Simulation summary

## ScSbSeTe2, sheet
r2SCAN results
remark: doubtful
E$_{vac}$ − E$_{CBM}$: 4.71 eV

## cadmium gallium oxide (Cd$_{3}$Ga$_{2}$O$_{6}$) (R3m)
SevenNet-0 (machine-learned potential) results
incompressibility: 117 GPa

## VWCN (R3m)
PET-OMAD-S (machine-learned potential) results
incompressibility: 310 GPa

## ordered Hf$_{0.5}$Zr$_{0.25}$Ti$_{0.25}$O$_{2}$ (Pmm2)
PBEsol results
computed bandgap: 3.38 eV

## GePb3C3Sn (Pm)
PET-MAD-S 1.6 (machine-learned potential) results
remark: without LO-TO splitting
highest-frequency Γ mode without LO–TO splitting: 494 cm-1

## cesium gold selenide (CsAu$_{3}$Se$_{2}$) (P-3m1), on the lattice of CsAu3S2
PBEsol results
elastic-constant Debye temperature T$_{D}$: 104.4 K

## TiTaAl$_{2}$ intermetallic (Cmmm)
MACE-MPA-0 (machine-learned potential) results
lowest zone-center optical phonon frequency (negative if imaginary): 104.4 cm-1

## WO3 (Pm-3m)
r2SCAN results
mean atomic volume: 13.7 A^3/atom
experimental value: WO3 (P21/c): volume = 13.22 Å³/atom (diffraction)

## AlBN$_{2}$ (P3m1), +3% biaxial strain in the (0001) plane
PET-OMat-S (machine-learned potential) results
mean atomic volume: 8.7 A^3/atom

## WMoTe4 (P-6m2), -1.6% uniaxial strain along [1-100]
PBE0@PBE results
computed direct band gap: 2.065 eV

## molybdenum mononitride (P6$_{3}$/mmc), +3% biaxial strain in the (0001) plane, other dimensions held
LDA results
mean density of states in a window of roughly ±0.2 eV centred on E$_{F}$: 0.441 states/eV per atom

## ordered AlAs$_{0.875}$Sb$_{0.125}$ (Pmm2)
PET-OMat-S (machine-learned potential) results
incompressibility: 64 GPa

## ordered SrHf$_{0.5}$Ti$_{0.5}$O$_{3}$ (Pmm2)
LAK results
orientationally averaged effective hole mass (harmonic average): 1.309 m0

## MnFe$_{2}$CoNi$_{8}$ intermetallic (P4/mmm)
PBE results
lattice parameter a: 3.539 Å
c lattice constant: 10.72 Å
crystallographic density D$_{x}$: 8.600 g/cm³
mean distance to the closest neighbouring atom: 2.493 Å

## tin zinc telluride (SnZnTe$_{2}$) (R-3m)
PBEsol results
ΔE$_{f}$: -0.21 eV per atom

## RhCu intermetallic (P-6m2), on the lattice of NiCu
PBEsol results
mean distance to the closest neighbouring atom: 2.467 Å
⟨d⟩ from the Rh site to its 12 NNs: 2.481 Å

## NaMgAs (P4/nmm), -1.5% uniaxial strain along [100]
HSE06 results
computed bandgap: 1.76 eV

## rhenium molybdenum oxide (ReMoO$_{6}$) (Amm2)
rev-vdW-DF2 results
mean density of states in a window of roughly ±0.2 eV centred on E$_{F}$: 0.194 states/eV per atom

## AgLiTa2O6 (R3)
HSE06@PBE results
computed bandgap: 4.30 eV

## MgZn2O3 (P3m1)
rigid-ion Morse (force field) results
mean atomic volume: 11.8 A^3/atom

## GeBi$_{2}$Sb$_{2}$S$_{7}$ (P3m1)
rev-vdW-DF2 results
ΔE$_{f}$: -0.40 eV per atom

## gupeiite (triiron silicide), on the lattice of Fe3Ga
PBEsol results
mean density of states in a window of roughly ±0.2 eV centred on E$_{F}$: 0.783 states/eV per atom
Fermi-surface average of v$_{F}$: 2.754 10⁵ m/s
near-E$_{F}$ spin polarization: -17.18 %
highest spin moment of any atom: 2.554 μB
experimental value: unstrained Fe3Si (Cu2MnAl type, Fm-3m): ordered moment = 2.15 μB (for Fe, Fe II site)

## ordered Ga$_{0.5}$Al$_{0.5}$P$_{0.25}$Sb$_{0.75}$ (Pm), +0.75% biaxial strain in the (001) plane
PBEsol results
E$_{strain}$: 1.039 meV atom⁻¹
average of the two in-plane principal stresses (tension taken as positive): 0.880 GPa

## CSi3 (P-4m2)
GFN1-xTB (tight binding) results
incompressibility: 129 GPa

## TiSSe (Cm)
PBEsol results
computed bandgap: 0.00 eV

## Ba$_{5}$Bi$_{3}$ intermetallic (P6$_{3}$/mcm), -1% uniaxial strain along [1-100]
PET-OMat-S (machine-learned potential) results
mean atomic volume: 46.4 A^3/atom

## SrAlSn intermetallic (P6$_{3}$/mmc)
LAK results
remark: doubtful: it includes the strain energy of another functional's geometry
ΔE$_{f}$: -0.40 eV per atom

## ordered Cs$_{0.5}$K$_{0.5}$F (P4/mmm)
PET-MAD-S 1.6 (machine-learned potential) results
modulus of rigidity (Hill average): 11.32 GPa
Hill-averaged Young's modulus: 29.59 GPa
second-order elastic constant C$_{11}$: 41.14 GPa
second-order elastic constant C$_{12}$: 25.40 GPa
second-order elastic constant C$_{13}$: 9.78 GPa
second-order elastic constant C$_{33}$: 57.28 GPa

## CsCl-type LiAg
PW91 results
ΔE$_{f}$: -0.25 eV per atom

## HfSSe (P-3m1), P-3m1 order with 25% unlike pairs
HSE06@PBE results
computed bandgap: 1.36 eV

## lanthanum yttrium aluminum oxide (La$_{2}$YAl$_{3}$O$_{9}$) (Cmmm), -0.8% biaxial strain in the (001) plane
PBE results
longest Al bond length in the first coordination shell: 1.904 Å
out-of-plane strain ε$_{⊥}$ for the (001) orientation: 0.596 %

## Ga7PAs6 (R3)
r2SCAN results
computed bandgap: 1.15 eV